With r2SCAN+rVV10, we obtain for an isolated Cu adatom on Cu(100) with in-surface In at a concentration of 1/4 ML (remark: this method missed its lab check on metal adatoms; the added element's arrangement is assumed; one such structure, met by chance) a ΔE_ads relative to the free atom, after incorporation into or rearrangement of the surface of -3.321 eV.
With LAK on r2SCAN geometries, we obtain for an O atom (bonded to 1 Ga and 2 Zn; 2.83 Å from the defect) at an O vacancy holding one H (charge +1; as H on metal; the missing O was bonded to 2 Ga and 2 Zn; nearest metals Ga at 1.8 Å, Ga at 2.3 Å, Zn at 2.3 Å, Zn at 2.5 Å and Zn at 3.2 Å) in amorphous In-Ga-Zn oxide (In:Ga:Zn = 1:3:6) (remark: such values missed their lab check; a learned potential made the glass) a C_Q (e²qQ/h) of ¹⁷O of 4.65 MHz.
Calculations on the reactant complex of the gas-phase oxidative addition Rh(acac)(cod) + HCl → RhH(acac)(cod)Cl (singlet; acac: acetylacetonate, cod: 1,5-cyclooctadiene) with r2SCAN-D4//ωB97X-D3(BJ) (remark: not checked against measurements) yield a 298 K enthalpy referenced to the isolated reactants of -32.6 kJ mol⁻¹.
Calculations on an O atom (bonded to 2 In, 1 Ga and 1 Zn; 3.17 Å from the defect) at an O vacancy (charge +2; the missing O was bonded to 1 In, 2 Ga and 1 Zn; nearest metals In at 2.2 Å, Zn at 2.4 Å, Ga at 2.5 Å, Ga at 2.8 Å and In at 3.1 Å) in amorphous InGaZnO4 quenched at 3 K/ps with DFT (r2SCAN) (remark: such values missed their lab check; a learned potential made the glass) yield a C_Q (e²qQ/h) of ¹⁷O of 4.21 MHz and an EFG asymmetry parameter η of 0.29.
With ωB97M-V/SMD//B3LYP-D4, we obtain for the second transition state in the aqueous cleavage of the Si-H bond of SiF3-H by HF (3 further explicit waters, etchant at 1 mol/L, associative path; at this point: Si-O forms) a Wiberg bond index of the Si–H bond to the leaving group of 0.82, a net atomic charge of the silicon centre from intrinsic atomic orbitals of 1.79 e, a partial charge on the leaving hydrogen from intrinsic atomic orbital analysis of -0.25 e and a Wiberg bond order of the Si–O bond being formed of 0.07.
Calculations on a C atom (in C6H16NSi; bonded to 2 H, N and C; one of 2 alike) of the adsorbed product of the step O-H* + SiMe3(NEt2) → O-SiMe2(NEt2)* + CH4 on OH-terminated amorphous SiO2 (4.1 OH nm⁻²) (adsorbate coverage of 0.69 per nm²) with PBEsol ΔSCF on r2SCAN+rVV10 geometries (remark: not checked against measurements; one small patch, and a learned potential made the glass; the surface is metastable, as it has a lower form; the product may have lower forms) yield a core-level C 1s binding-energy shift (relative to C bonded to 2 H, N and C in gaseous SiMe3(NEt2)) of -0.14 eV.
Calculations on CH3 adsorbed on Si-terminated t-MoSi2(112) with rev-vdW-DF2 yield a vibrational zero-point energy change accompanying adsorption of 0.16 eV, a q_ads (Bader) of -0.63 e, an adsorbate-induced work function change, one adsorbate per 1.24 nm² of -0.14 eV and a highest-frequency harmonic mode of the adsorbate of 3025 1/cm.
Calculations on the gas-phase dissociative electron attachment e⁻ + SnCl3(OiPr) → SnCl2(OiPr)⁻ + Cl with ωB97M-V//ωB97X-D3(BJ) (remark: not checked against measurements) yield a thermochemical threshold E_th(0 K) of -0.24 eV.
With ωB97M-V//ωB97X-D3(BJ), we obtain for the gas-phase dissociation BHMeCl → BHMe + Cl (remark: not checked against measurements) a 0 K bond dissociation energy of 5.42 eV.
Calculations on a surface Ru atom (bonded to O and 9 Ru, and to C of the adsorbate; 1.1 Å below the adsorbate-free surface's top heavy atom) beside reacted CF2 (split into CF (on Ru) and F (on Ru)) on Ru(0001) with a quarter monolayer of atomic oxygen adsorbed at hcp hollows in a (2×2) arrangement (adsorbate coverage of 0.99 per nm²) with PBEsol ΔSCF on r2SCAN+rVV10 geometries (remark: its lab check passed, but had no case like this; other products may be lower) yield a Ru 3d5/2 core-level binding energy relative to E_F (calibrated against one experimental peak) of 280.10 eV and a Ru 3d5/2 CLS relative to the substrate component of 0.11 eV.
Calculations on t-ZrO2 (P42/nmc) (epitaxially strained to the (111) plane of the polar phase at -3% biaxial strain, in its own lowest-energy orientation) with r2SCAN+rVV10 (remark: this method missed its lab check; the tetragonal cell is distorted, and is tetragonal only on average) yield a mean static dielectric constant at fixed strain of 22.4, an out-of-plane static dielectric constant (constant strain, fourfold axis ~55° from the surface normal) of 15.2, a minimum principal value of the static relative permittivity tensor at fixed strain of 14.4, a middle principal static relative permittivity at fixed strain of 18.5 and a maximum principal value of the clamped static dielectric tensor (constant strain) of 34.3.
With CCSD(T)//ωB97X-D3(BJ), we obtain for the gas-phase dissociation HfBr → Hf + Br (remark: not checked against measurements; includes a large, rough spin-orbit shift; an atom's spin-orbit lowering may be too small) a 0 K bond dissociation energy of 4.38 eV.
Calculations on the reaction SiH2Cl2(g) → SiHCl2* + H* (dissociative adsorption) at the two atoms of one dimer (bare Ge and bare Ge) on H-terminated Ge(001)-(2×1) except at the reaction site (2.56 nm² supercell) with HSE06-D3(BJ)//r2SCAN+rVV10 with a ωB97M-V cluster correction (remark: r2SCAN+rVV10 missed its lab check on barriers) yield an activation barrier relative to the adsorbed state of 0.75 eV, a relative energy of the transition state (zero = separated reactants) of 0.18 eV, an E_a,rev of 2.09 eV and a maximum uphill energy along the reaction pathway, from any state to any later one of 0.75 eV.
With DFT (r2SCAN), we obtain for wurtzite AlN with Ca on 16.7% of the cation sites and Sn on 16.7% of the cation sites (stress-free, one quasi-random Al32Ca8Sn8N48 cell, single domain) (remark: not checked against measurements) a piezoelectric stress coefficient e33 of 1.33 C/m², a piezoelectric stress coefficient e31 of -0.62 C/m², a piezoelectric stress coefficient e15 of -0.36 C/m² and an e31,f of -1.13 C/m².
Calculations on the reaction OH* + PhCOOH → C7H5O2* + H2O (PhCOOH = benzoic acid) on amorphous HfO2 surface with an OH density of 6.7 nm⁻² (surface cell area 1.19 nm²) with r2SCAN+rVV10 (remark: one patch of a glass that a learned potential made; other bonds change too) yield a final-state (FS) bond length of the new Hf–O bond of 2.26 Å.
Calculations on an Al monomer on bare RuAl(110) with r2SCAN+rVV10 (remark: this method missed its lab check on barriers; the program warned about an electronic state; the slab's magnetism may be an artefact) yield an activation energy for adatom hopping along the easiest direction of 0.852 eV and an adatom migration barrier for hopping in the second most favorable direction of 1.048 eV.
With DFT (r2SCAN), we obtain for In_Si-F_i in silicon (charge 0, C1 but nearly Cs symmetry, local vibrational mode: the only one, mainly a stretch of Si-F) a harmonic wavenumber ν̃ of 765 1/cm, a vibrational wavenumber in the harmonic approximation using a cell with 64 sites and a single k point of 745 1/cm and a wavenumber ν̃ in the harmonic approximation (Si-30 replacing one Si-28 atom 1.65 Å away from the defect's F) of 756 1/cm.
With HSE06+rVV10 on r2SCAN+rVV10 geometries, we obtain for single Ta atom on freestanding 1H-MoS2 monolayer with one S vacancy in the top S layer (at its adsorption site for approach from above, sheet supercell of 80 atoms) an ε_HOMO relative to E_vac on the atom's side of -5.01 eV and an absolute LUMO level on the vacuum scale, atom side of -4.02 eV.
Calculations on gaseous Sn(NH2)4 (name: tetraamidotin) with binary-encounter-Bethe (BEB) theory on Hartree-Fock orbitals with an ωB97M-V threshold (remark: not checked against measurements) yield an electron-impact total ionization cross section (TICS) at 70 eV of 13.9 Å², an electron-impact total ionization cross section (TICS) at 100 eV of 13.6 Å², an electron-impact total ionization cross section (TICS) at 200 eV of 10.8 Å², an electron-impact total ionization cross section (TICS) at 500 eV of 6.38 Å² and an electron-impact total ionization cross section (TICS) at 1000 eV of 3.87 Å².
With r2SCAN+rVV10, we obtain for trimethylindium adsorbed on pristine TiN(100) (surface cell area 1.16 nm²) (remark: not checked against measurements) an adsorption energy of the intact molecule, negative when bound of -1.48 eV.
With HSE06 on r2SCAN geometries, we obtain for an O atom (bonded to 3 In and 1 Zn at 2.13 to 2.24 Å) in amorphous 10:1:1 indium-gallium-zinc oxide (defect-free quenched configuration #2) (remark: such values missed their lab check; a learned potential made the glass) a C_Q (e²qQ/h) of ¹⁷O of 1.51 MHz.
Calculations on the gas-phase reaction MoOI2 → MoI2 + O with optB88-vdW//PBE0-D3(BJ) (remark: not checked against measurements) yield a molar reaction enthalpy at 298 K of 705.4 kJ mol⁻¹.
With DFT (r2SCAN), we obtain for Cu3Au-type Pd3Sn a cell parameter a of 4.002 Å. Experiment gives it a = 3.967 Å (diffraction).
With scalar-relativistic r2SCAN, we obtain for an isolated pair of neutral Na and Sb atoms (lowest electronic state found, spin-unrestricted) an excess of α over β electrons at an interatomic distance of 0.5 Å of 0.00, an excess of α over β electrons at an interatomic distance of 0.6 Å of 0.00, an excess of α over β electrons at an interatomic distance of 0.7 Å of 0.00, an excess of α over β electrons at an interatomic distance of 0.8 Å of 0.00, an excess of α over β electrons at an interatomic distance of 0.9 Å of 0.00 and an excess of α over β electrons at an interatomic distance of 1 Å of 0.00.